Simulation summary

## CrN (space group I4/mmm)
PET-OMat-S (machine-learned potential) results
mean atomic volume: 8.8 Å3/atom
observed: CrN (Fm-3m): volume = 8.92 Å³/atom (diffraction)

## Zn2SnAs3 (space group Cc)
MACE-MPA-0 (machine-learned potential) results
Hill shear modulus: 21.31 GPa
E_VRH: 56.34 GPa
Poisson's ratio (Voigt–Reuss–Hill average): 0.322
longitudinal wave speed c_L in a polycrystal: 3.968 km s⁻¹
transverse wave speed c_T in a polycrystalline solid: 2.033 km s⁻¹
θ_D from elastic constants: 230.5 K

## B2 CoGa, +3.6% axial strain in the [001] direction
PET-OMAD-S (machine-learned potential) results
elastic strain energy: 1.459 meV atom⁻¹
tension-positive uniaxial stress: 0.833 GPa

## Cs2ScAlF4Cl4 (space group I4/mmm)
PBEsol results
calculated direct band gap: 4.500 eV